Rb6HgS4 (space group P63mc), N_S (8-fold site), 1 out of 16 / PBEsol / net spin magnetic moment per cell: 1 μ_B / largest local spin magnetic moment μ_spin: 0.737 μ_B
Ba6PdAu2Ag (space group R3), V_Au (q = 0) (next to 6 Ba and 1 Pd), supercell size: 30 atoms / PBEsol / average displacement of first-nearest-neighbor atoms away from the defect site: 0.052 Å / largest host-atom relaxation distance: 0.218 Å
TiS3 (space group P21/m) / LC-ωPBE / theoretical largest spacing between adjacent energy levels near the Fermi level: 5.809 eV / theoretical HOMO-LUMO energy gap ΔE_HL: 5.809 eV [lab value: band gap 1.07 eV (optical absorption)]
Fr2AsOF5 (space group I4mm) / SCAN / theoretical direct band gap: 4.002 eV
Ga2Al3As4Sb (010) surface (space group Imm2), 4.1 Å thin film / HISS / ionization energy: 5.6 eV
TiCoP (001) surface (space group Pnma), 10.2 Å thin film / r2SCAN+rVV10 / theoretical bandgap energy: 0.0 eV
La2PdNiCu (001) surface (space group P21/m), 14.0 Å thin film / HSEsol / electronic density of states near the Fermi level (within about 0.2 eV): 0.489 states/eV per atom
RhCo4Al5 (space group P4/mmm) / PET-OMat-S (machine-learned potential) / incompressibility: 177 GPa
CrSi2 (space group Fddd), neutral Si-on-Cr antisite, 36-atom cell, Si-rich / r2SCAN / defect formation enthalpy ΔH_f: 4.3 eV
Pt6Cu5As (space group Immm), (001) surface, 5.9 Å film / r2SCAN (remark: doubtful) / electronic density of states near the Fermi level (within about 0.2 eV): 0.503 states/eV per atom
ZrTiTa2Ge2 (space group Cmcm) / PBEsol / V/N: 18 Å³ per atom
CoPt2Ni2 (11-20) surface (space group R3m), 7.9 Å thin film / PBEsol / specific surface energy: 2.3 J m-2